When ordered Sc0.5In0.5N (P-3m1) is calculated with PET-OMat-S+D3(BJ) (machine-learned potential), the volume is 12.0 Å³ per atom.

When ordered W0.5Mo0.5O3 (P6/mmm) is calculated with PBEsol, the energy of formation is -2.07 eV per atom.

We ran PBE on silver indium tin antimonide (Ag5InSnSb) (Pmm2) (biaxial ε_∥ = -1.5%, (001) plane) and found that its density of states within about 0.2 eV of the Fermi level is 0.319 states/eV per atom.

When ordered AlP0.25As0.5Sb0.25 (Cm) is calculated with PBE (remark: without LO-TO splitting), the top optical phonon is 400 cm⁻¹.

We ran WC on hafnium cobalt nickel silicide (HfCoNi2Si4) (Pm) (at 20 gigapascals) and found that its density of states within about 0.2 eV of the Fermi level is 0.404 states/eV per atom.

We ran optB86b-vdW on lithium copper sulfide (LiCuS2) (Pnnm) (remark: doubtful: it includes the strain energy of another functional's geometry) and found that its energy of formation is -0.66 eV per atom.

We ran r2SCAN on intermetallic CaSn (Cmcm) and found that its computed band gap is 0.00 eV.

When RbKHgO2 (I4mm) (+1.2% uniaxial strain along [001]) is calculated with PBE0@PBE, the computed smallest direct gap is 4.249 eV.

We ran MEAM (force field) on 2H-aluminum nitride ([11-20] axis strained uniaxially by -3%) and found that its volume is 10.3 Å³ per atom. When unstrained AlN (P63mc) is measured, the volume is 10.43 Å³/atom (diffraction).

We ran r2SCAN on rock salt cesium bromide and found that its volume is 49.0 Å³ per atom.

When a sheet of Bi2SeS2 is calculated with PBE, the ionization potential is 5.10 eV.

We ran PBE on lead niobium zirconium oxide (Pb2NbZrO6) (P4/mmm) (biaxial ε_∥ = -4.5%, (001) plane) (remark: doubtful) and found that its energy relative to the unstrained cell is 69.41 meV/atom.

When Sr2MnFeO6 (P4/mmm) (+0.8% biaxial strain in the (100) plane) is calculated with PW91, the density of states within about 0.2 eV of the Fermi level is 0.213 states/eV per atom, the spin polarisation near the Fermi level is 44.22 %, the largest spin moment on one atom is 3.089 μB, the energy relative to the unstrained cell is 1.462 meV/atom and the mean in-plane stress, positive in tension is 2.545 GPa.

We ran r2SCAN on ordered PbZr0.5Ti0.5O3 (P4/mmm) and found that its energy of formation is -2.64 eV per atom.

When cubic perovskite barium titanate is calculated with MS2, the mean electron mass is 0.62 electron masses. When BaTiO3 (phase not stated) is measured, the electron mass is 10 m_e (smallest effective mass, slightly oxygen-deficient).

When calcium zinc selenide (CaZn3Se4) (Amm2) is calculated with WC (remark: doubtful: it includes the strain energy of another functional's geometry), the energy of formation is -0.83 eV per atom.

When Fe2Co2PtNi (P4mm) (+3.6% biaxial strain in the (001) plane) is calculated with PBEsol, the density of states within about 0.2 eV of the Fermi level is 0.802 states/eV per atom, the spin polarisation near the Fermi level is -60.08 % and the largest spin moment on one atom is 2.789 μB.

We ran PBE on perovskite yttrium chromite (spin-restricted) and found that its volume is 10.8 Å³ per atom.

When copper gallium oxide (Cu4Ga2O7) (P63/mmc) is calculated with PBEsol, the net moment is 0.22 μB per atom.

We ran PBE+D3(BJ) on rhombohedral Bi2Se3 (R-3m) and found that its volume is 28.2 Å³ per atom. In the lab, it shows a volume of 28.38 Å³/atom (diffraction).

When Al2CS (R3m) is calculated with LDA, the hole mass (harmonic mean over directions) is 0.503 m_e.

When cubic antiperovskite Ca3SbN (+2% strain along [110], no Poisson relaxation) is calculated with PBEsol, the mean distance to the nearest neighbour is 2.610 Å, the shortest distance from N to its first shell of neighbours is 2.401 Å and the longest distance from N to its first shell of neighbours is 2.425 Å.

We ran PBEsol on ordered SnS0.5Se0.5 (P4/mmm) ([100] axis strained uniaxially by -0.8%) and found that its volume is 24.8 Å³ per atom.

When CuBr2 (copper(II) bromide) (P21/c) is calculated with SCAN, the density of states within about 0.2 eV of the Fermi level is 0.580 states/eV per atom.

When CoNiPCl (P3m1) is calculated with revPBE, the net moment is 0.49 μB per atom.

When lanthanum scandium ruthenium oxide (LaSc2RuO6) (R3) is calculated with vdW-DF-cx, the largest spin moment on one atom is 0.761 μB.

When lead hafnium tin oxide (Pb2HfSnO6) (P4/mmm) (at 2.5 gigapascals) is calculated with MACE-MPA-0 (machine-learned potential), the volume is 13.9 Å³ per atom.

We ran PBEsol on Ca2SrP2O8 (R-3m) ([0001] axis strained uniaxially by +1.2%) and found that its energy relative to the unstrained cell is 0.914 meV/atom and its uniaxial stress, positive in tension is 2.132 GPa.

When cubic perovskite strontium hafnate is calculated with GW (G0W0@PBE), the computed band gap is 5.48 eV. In experiments on it, the band gap is 6.1 eV (cubic perovskite).

When ordered In0.5Ga0.5As (Cm) ([010] axis strained uniaxially by -0.8%) is calculated with LDA, the volume is 24.7 Å³ per atom.

When cubic perovskite sodium tantalate ([001] axis strained uniaxially by +3%) is calculated with r2SCAN, the energy relative to the unstrained cell is 13.96 meV/atom and the uniaxial stress, positive in tension is 11.91 GPa.

When spinel ZnIn2O4 (Fd-3m) is calculated with PBEsol, the energy of formation is -1.60 eV per atom.